PBEsol predicts that Li8In (I4/mmm) (fixed Li8Ag cell) (remark: doubtful: the k-mesh, or the interpolation on it, may be too coarse) has a density of states within about 0.2 eV of the Fermi level of 0.394 states/eV per atom.
SCAN predicts that rock-salt NbC (Fm-3m) (-1.6% biaxial strain in the (110) plane) has a density of states within about 0.2 eV of the Fermi level of 0.344 states/eV per atom and a mean Fermi velocity of 8.495 10⁵ m/s.
r²SCAN predicts that Sr3Zn2Sn2 (Immm) (+1.5% (001) biaxial strain) has a density of states within about 0.2 eV of the Fermi level of 0.364 states/eV per atom, an energy relative to the unstrained cell of 3.058 meV/atom and a mean in-plane stress, positive in tension of 1.176 GPa.
HSE06 predicts that YLuAu2In4 (Amm2) has a density of states within about 0.2 eV of the Fermi level of 0.342 states/eV per atom.
LDA predicts that CrSe (P63/mmc) has a density of states within about 0.2 eV of the Fermi level of 0.744 states/eV per atom, a spin polarisation near the Fermi level of 1.35 %, a largest spin moment on one atom of 2.357 μB, a magnetocrystalline anisotropy (positive for an easy axis) of -0.077 meV/atom, a magnetocrystalline anisotropy per volume (positive for an easy axis) of -0.793 MJ/m³ and an orbital moment of the most magnetic element of -0.006 μB. When it is measured, the ordered moment is 2.9 μB (powder, for Cr, in the basal plane, neutron diffraction).
r²SCAN gives Nb3B4 (Immm) a density of states within about 0.2 eV of the Fermi level of 0.279 states/eV per atom.
WC predicts that PtCu3 (Pm-3m) (+2% biaxial strain in the (110) plane) has a density of states within about 0.2 eV of the Fermi level of 0.472 states/eV per atom.
r²SCAN predicts that Ag4Al3 (I4mm) (+2.4% (001) biaxial strain) has a density of states within about 0.2 eV of the Fermi level of 0.395 states/eV per atom and a mean in-plane stress, positive in tension of 1.631 GPa.